{"formula": "MnCu5Sb", "sg": "P4/mmm", "xc": "OFR2", "calculated energy band gap [eV]": 0.00}
{"formula": "ordered In₀.₆₂₅Al₀.₁₂₅Ga₀.₂₅P₀.₁₂₅As₀.₈₇₅", "sg": "Pm", "case": "(100)-plane biaxial strain: -1.5%", "xc": "HSE06", "calculated energy band gap [eV]": 0.87}
{"formula": "Ru3Pt2Ag", "sg": "Cm", "xc": "GAM", "calculated energy band gap [eV]": 0.00}
{"formula": "scandium bromide (ScBr₃)", "sg": "P6₃/m", "experiment": "ScBr3 (R-3): optical gap 3.5 eV (p to d band edge, approximate, optical absorption)", "xc": "HSE06", "calculated energy band gap [eV]": 3.66}
{"formula": "Pd-Ni-Sn compound PdNi₂Sn", "sg": "P4/mmm", "xc": "PBEsol+DMFT", "calculated energy band gap [eV]": 0.00}
{"formula": "La-Lu-Cu-Ni compound LaLuCu₂Ni₂", "sg": "P3̄m1", "case": "with the lattice vectors of LaScCu₂Ni₂", "xc": "HSE06", "calculated energy band gap [eV]": 0.00}
{"formula": "C₁₆H₈F₆O₆S₂", "sg": "P1̄", "case": "at 1.5 GPa", "xc": "GW (G0W0 from PBE)", "calculated energy band gap [eV]": 3.66}
{"formula": "Mn-Ni-Mg compound Mn₂NiMg₃", "sg": "P4/mmm", "case": "with the lattice vectors of Mn₂NiAl₃", "xc": "PBEsol+SOC", "calculated energy band gap [eV]": 0.00}
{"formula": "As5P3", "sg": "P1", "case": "P1 order with 75% unlike pairs", "xc": "HSE06+D3(BJ)", "calculated energy band gap [eV]": 0.35}
{"formula": "Ca4ZnSn2", "sg": "R-3m", "xc": "HSE12s", "calculated energy band gap [eV]": 0.00}
{"formula": "S", "sg": "Pnnm", "experiment": "S (Fddd): band gap 2.5 eV", "xc": "GLLB-SC", "calculated energy band gap [eV]": 3.45}
{"formula": "Mg4Sc6HfZr", "sg": "I4/mmm", "xc": "LDA", "calculated energy band gap [eV]": 0.00}
{"formula": "CoNi3GeSi3", "sg": "Pm", "case": "on the lattice of CoPt3GeSi3", "xc": "r2SCAN", "calculated energy band gap [eV]": 0.00}
{"formula": "Ruddlesden-Popper Sr2TiO4", "sg": "I4/mmm", "experiment": "band gap 3.25 eV (powder, photoelectrochemical photocurrent spectrum)", "xc": "HSE06", "calculated energy band gap [eV]": 3.51}
{"formula": "barium zirconium nitride (BaZrN₂)", "sg": "P4/nmm", "case": "uniaxial strain ε = +3% along [001]", "experiment": "unstrained BaZrN2 (P4/nmm): band gap 1.97 eV (polycrystal, optical absorption edge)", "xc": "HSE06", "calculated energy band gap [eV]": 2.19}
{"formula": "CoS2O7", "sg": "P-1", "xc": "PBEsol+DMFT", "calculated energy band gap [eV]": 4.46}
{"formula": "lead tin zinc selenide (Pb₅SnZnSe₇)", "sg": "R3m", "case": "uniaxial strain ε = +2% along [0001]", "xc": "HSE06", "calculated energy band gap [eV]": 0.60}
{"formula": "titanium sulfide (TiS)", "sg": "P6̄m2", "case": "(112̄0)-plane biaxial strain: +2.4%", "xc": "HSE06", "calculated energy band gap [eV]": 0.00}
{"formula": "SbAs", "sg": "Imm2", "experiment": "SbAs (R3m): band gap 0 eV (metallic, no gap)", "xc": "HSE12s", "calculated energy band gap [eV]": 0.00}
{"formula": "LuNi4Cu3O12", "sg": "Im-3", "xc": "PBEsol", "calculated energy band gap [eV]": 0.00}
{"formula": "Sb₂Ga₃P₄As", "sg": "R3m", "xc": "HSE06", "calculated energy band gap [eV]": 0.00}
{"formula": "HfMo₃Se₂Te₆", "sg": "P3m1", "case": "uniaxial strain ε = -2.4% along [0001]", "xc": "HSE06", "calculated energy band gap [eV]": 0.00}
{"formula": "C₆H₃Cl₂NO₂", "sg": "P2₁/m", "case": "at 4 GPa", "xc": "GW (G0W0 from r2SCAN)", "calculated energy band gap [eV]": 4.30}
{"formula": "Cu₂ZnGeTe₄", "sg": "Aem2", "xc": "HSE06", "calculated energy band gap [eV]": 0.00}
{"formula": "tantalum tin oxide (Ta₂SnO₆)", "sg": "C2/c", "case": "uniaxial strain ε = -2% along [010]", "xc": "HSE06", "calculated energy band gap [eV]": 3.08}
{"formula": "C₂ClNO", "sg": "P1̄", "xc": "MGGAC", "calculated energy band gap [eV]": 4.16}
{"formula": "Ag-Pd-Al compound Ag₅Pd₃Al", "sg": "Imm2", "case": "(010)-plane biaxial strain: -1.2%", "xc": "OFR2", "calculated energy band gap [eV]": 0.00}
{"formula": "Sr₃Lu₂O₅Te", "sg": "P4/mmm", "xc": "r2SCAN", "calculated energy band gap [eV]": 2.74}
{"formula": "HfTe2", "sg": "I-42d", "xc": "HLE16", "calculated energy band gap [eV]": 1.32}
{"formula": "Y-Ir-Pb compound Y₄Ir₇Pb₆", "sg": "Im3̄m", "xc": "HSE06", "calculated energy band gap [eV]": 0.00}
{"formula": "ordered Rb₀.₂₅K₀.₇₅I", "sg": "Cmmm", "case": "with the lattice vectors of RbTl₃I₄", "xc": "r2SCAN", "calculated energy band gap [eV]": 4.56}
{"formula": "Mg-Y-Co compound Mg₃Y₂Co₂", "sg": "Cmmm", "case": "applied [100]–[010] shear of +3.6%", "xc": "HSE06", "calculated energy band gap [eV]": 0.00}